Within SevenNet-0 (machine-learned potential), RuAl2 [I4/mmm] (+2% uniaxial strain along [100]) is found to have a volume of 14.1 Å³/atom. Y2ScAlN4 [R3m] was studied in DFT-PBEsol, where its volume equals 12.0 Å³/atom. Within EAM (force field), CuZr [Cm] (remark: doubtful: it relaxed to a cell whose proportions differ from the given one's by over 8%) is found to have a volume of 18.2 Å³/atom. InAlS3 [P63/mmc] was studied in DFT (LDA), where its volume equals 20.0 Å³/atom. ordered Hf0.25Ti0.75Si [Pmmm] was studied in DFT (LDA), where its volume equals 14.5 Å³/atom. zinc-blende InAs [F-43m] (-1% biaxial strain in the (001) plane) was studied in DFT-PBEsol, where its volume equals 27.9 Å³/atom. In experiments on unstrained InAs (F-43m), the volume is 27.79 Å³/atom (diffraction). ordered Sn0.375Ge0.625 [P3m1] was studied in DFT-PBE, where its volume equals 28.7 Å³/atom. MgHgZnTe3 [Imm2] was studied in PET-OMAD-S (machine-learned potential), where its volume equals 31.9 Å³/atom. Within SevenNet-0 (machine-learned potential), CoRuNi2Ge4 [Pm] (remark: doubtful: it relaxed to a cell whose proportions differ from the given one's by over 8%) is found to have a volume of 13.9 Å³/atom. Ag4AlGa3O8 [P-3m1] was studied in MACE-MPA-0 (machine-learned potential), where its volume equals 12.3 Å³/atom. TaCrC2 [P-6m2] (at 5 GPa) was studied in CHGNet 0.3.0 (machine-learned potential), where its volume equals 11.4 Å³/atom. WMo2Se6 [P3m1] was studied in GFN1-xTB (tight binding) (remark: doubtful: it relaxed to a cell whose proportions differ from the given one's by over 8%), where its volume equals 19.5 Å³/atom. Within PET-OMat-S (machine-learned potential), Au2AgInSn4 [P2/m] is found to have a volume of 25.8 Å³/atom. cubic perovskite lead titanium oxide (optimization started from an orthorhombic Pmmm cell) was studied in LDA+U, where its volume equals 12.0 Å³/atom. As measured, PbTiO3 (P4mm) has a volume of 12.68 Å³/atom (298 K, diffraction). Within EAM (force field), tetrataenite (NiFe) (P = 15 GPa) is found to have a volume of 9.9 Å³/atom. As measured, NiFe (P4/mmm) at ambient pressure has a volume of 11.49 Å³/atom (diffraction). ZnAl2PbO6 [P-6m2] was studied in DFT-PBE, where its volume equals 11.9 Å³/atom.